Simulation summary

H2O (P42nm), +1.2% uniaxial strain along [001]
functional: r2SCAN+D3(BJ)
remark: doubtful
mean atomic volume: 5.9 A^3/atom
expt.: unstrained H2O (R-3): volume 8.32 Å³/atom (diffraction)

Ta₃SbSe₁₆I₂ (F222, No. 22)
functional: PET-OMat-S (machine-learned potential)
remark: without LO-TO splitting
maximum zone-center phonon frequency (no LO-TO splitting): 268 cm^-1

B₂NP (Cm, No. 8), under uniaxial strain of +1.2% in the [001] direction
functional: GFN1-xTB (tight binding)
strain energy per atom: 1.716 meV per atom
uniaxial tensile stress (negative in compression): 4.704 GPa

tetragonal PbTiO3 (P4mm), at 8 GPa
functional: DFT (r2SCAN)
remark: doubtful
effective mass of electrons: 0.74 m₀

TiRuO3 (Cc)
functional: DFT (r2SCAN)
effective mass of electrons: 1.41 m₀

In₃SbP₂ (I4̄m2, No. 119), -1% isotropic strain within the (110) plane
functional: DFT-PBE
mean atomic volume: 29.4 A^3/atom

Li₂Br₃ (R3̄c, No. 167)
functional: PET-OMat-S (machine-learned potential)
formation energy: -1.19 eV/atom

tin disulfide (Fd3̄m, No. 227)
functional: GW (G0W0@PBE)
calculated direct band gap: 1.975 eV
expt.: SnS2 (CdI2 type, P-3m1): smallest direct gap 2.88 eV (single crystal, forbidden direct transitions, optical absorption)

indium(III) chloride (R3̄c, No. 167)
functional: PET-OMat-S (machine-learned potential)
mean atomic volume: 26.1 A^3/atom

δ′-dititanium nitride (I4₁/amd, No. 141), -1.5% isotropic strain within the (100) plane
functional: DFT-PBEsol
mean atomic volume: 12.1 A^3/atom
expt.: unstrained Ti2N (I41/amd): volume 12.58 Å³/atom (diffraction)

rock-salt hafnium nitride (Fm3̄m, No. 225)
functional: PW91
formation energy: -1.80 eV/atom
expt.: formation enthalpy -88.2 kcal/mol (B1, 298 K)

ZnCo2Ge (Fm-3m), on the lattice of FeCo2Ge
functional: PW91
density of states N(E) averaged over approximately EF ± 0.2 eV: 0.641 states/eV per atom
mean Fermi speed: 2.854 10⁵ m/s
spin polarization around the Fermi energy: 40.44 %
largest atomic spin magnetic moment: 0.215 μ_B

GaAlWO₆ (P4̄2₁m, No. 113)
functional: DFT-PBE
mean atomic volume: 10.3 A^3/atom

HfNb₂N₃ (P3̄m1, No. 164)
functional: LAK
density of states N(E) averaged over approximately EF ± 0.2 eV: 0.417 states/eV per atom

body-centered cubic niobium
functional: DFT-PBE
density: 8.547 g/cc
mean nearest-neighbour (NN) spacing: 2.862 Å
unit cell dimension a: 3.305 Å
Nb-site bond length averaged over the 8 nearest neighbours: 2.862 Å
expt.: density 8.58 g/cm³ (bcc), a = 3.29 Å (bcc, 298 K)

ScTlSe₂ (R3̄m, No. 166)
functional: PET-OMat-S (machine-learned potential)
wavenumber of the lowest-lying optical phonon at the Brillouin zone centre (negative if imaginary): 42.64 cm^-1

AgScOSe (Pmm2, No. 25)
functional: DFT (LDA)
remark: doubtful: it includes the strain energy of another functional's geometry
formation energy: -1.28 eV/atom

WSSe (P6̄m2, No. 187), (0001) in-plane biaxial strain of +2%, no out-of-plane cell relaxation
functional: DFT (r2SCAN)
harmonic average of the effective mass of holes over crystal directions: 0.629 m₀

disilicon dinitride oxide (Cmc2₁, No. 36), +1% isotropic strain within the (001) plane
functional: DFT-PBEsol
strain energy per atom: 2.374 meV per atom
direction-averaged in-plane stress σip (positive for tension): 3.442 GPa

Sc₃In₂N₅ (R3̄m, No. 166), under uniaxial strain of +2% in the [0001] direction
functional: DFT-PBEsol
calculated bandgap energy: 0.50 eV

magnesium sulfide (P6₃mc, No. 186), (0001) in-plane biaxial strain of +2.4%, no out-of-plane cell relaxation
functional: HSE06@PBE
calculated bandgap energy: 4.29 eV

magnesium silver antimonide (F4̄3m, No. 216), +1.2% isotropic strain within the (001) plane
functional: MACE-MPA-0 (machine-learned potential)
wavenumber of the lowest-lying optical phonon at the Brillouin zone centre (negative if imaginary): 107.0 cm^-1

Ba₂SrTi₃O₉ (Cmmm, No. 65)
functional: PW91
effective mass of electrons: 0.58 m₀

aluminum nitride (Fm3̄m, No. 225)
functional: LAK
remark: without LO-TO splitting
maximum zone-center phonon frequency (no LO-TO splitting): 480 cm^-1
expt.: AlN (F-43m): highest zone-centre phonon 646 cm⁻¹ (film, infrared spectroscopic ellipsometry)

hcp thallium
functional: PET-MAD-S 1.6 (machine-learned potential)
mean atomic volume: 30.1 A^3/atom
expt.: volume 28.04 Å³/atom (5 K, diffraction)

Y₂Al₃BN₆ (Cm, No. 8), under 3 GPa pressure
functional: PET-OMat-S+D3(BJ) (machine-learned potential)
mean atomic volume: 11.8 A^3/atom

Ag₂CoSn (Pm, No. 6)
functional: DFT-PBE
net magnetic moment μ: 0.36 Bohr magnetons per atom

InAlSeTe (P3m1)
functional: rev-vdW-DF2
calculated direct band gap: 0.336 eV

MgZnSi₂O₆ (R3, No. 146), +0.5% isotropic strain within the (101̄0) plane
functional: DFT-PBEsol
mean atomic volume: 9.0 A^3/atom

Sn₁₃Si₃ (P3m1, No. 156)
functional: GFN1-xTB (tight binding)
remark: without LO-TO splitting
maximum zone-center phonon frequency (no LO-TO splitting): 343 cm^-1

titanium monosilicide (Cmmm, No. 65), Amm2 symmetry before relaxation
functional: SCAN
remark: doubtful: it includes the strain energy of another functional's geometry
structural energy difference relative to the Pnma form: 260.4 meV per atom

hexagonal zinc selenide
functional: PBE+D3(BJ)
mean atomic volume: 22.7 A^3/atom
expt.: volume 22.39 Å³/atom (diffraction)